DFT results

AlV2C MAX phase / PBEsol / average volume per atom 11.7 Å³ per atom
orthorhombic NiTaTi (Fmmm, orthorhombic) / PBEsol / electronic density of states near the Fermi level (within about 0.2 eV) 1.046 states/eV per atom / Voigt–Reuss–Hill shear modulus 54.99 GPa / Hill-averaged Young's modulus 150.6 GPa / unscreened plasma energy averaged over polarisation directions 3.436 eV / direction-averaged ρλ 11.55 10⁻¹⁶ Ω m² / Poisson's ratio (Hill) 0.369
tetragonal Cu2MgSiTe4 (I-42m, tetragonal) / optB88-vdW / Voigt–Reuss–Hill shear modulus 19.12 GPa / Hill-averaged Young's modulus 51.11 GPa / second-order elastic constant C11 70.27 GPa / second-order elastic constant C12 46.98 GPa / second-order elastic constant C13 43.45 GPa
tetragonal AlCuSe2 (P4_2/m, tetragonal), +2.25% biaxial strain in (001), no Poisson relaxation / r2SCANh / theoretical direct gap Eg,dir 3.927 eV / E(ε) − E(0) 1.231 meV atom⁻¹ / mean in-plane stress (negative in compression) 0.451 GPa; vs expt.: unstrained AlCuSe2 (I-42d): band gap 2.5 eV (optical absorption and thermoreflectance)